First-principles data

LiCuHgSnS₄ in I4̄ / AM05 / theoretical Eg: 0.4 eV
Cd3ZnS4 in P-43m / HSE / theoretical Eg: 2.4 eV
Cu₂InScO₄ in C2/m, fixed Cu₂InAlO₄ cell / LC-ωPBE+SOC / theoretical Eg: 8.4 eV
ScCoIr2B2 in Cccm, +2% biaxial strain in the (010) plane / HSE03 / theoretical Eg: 0.0 eV
ordered In₀.₇₅Ga₀.₂₅As in Pmm2 / HISS / theoretical Eg: 0.9 eV [measured: In0.75Ga0.25As (alloy, F-43m): band gap 0.57 eV (13 K, photoluminescence)]
Cs₃NbSe₃Te in R3m / HSE / theoretical Eg: 2.8 eV
ScInSe₂ in P6₃/mmc, -2% equibiaxial strain in (0001) / LDA (remark: doubtful: the gap is so narrow that the bands may be crossed or inverted) / theoretical Eg: 0.1 eV
ferroelectric LiTaO3 in R3c, +1.6% biaxial strain in the (10-10) plane, other dimensions held / GW (G0W0@PBEsol) / theoretical Eg: 5.4 eV [measured: unstrained LiTaO3 (R3c): band gap 4.64 eV (optical absorption edge)]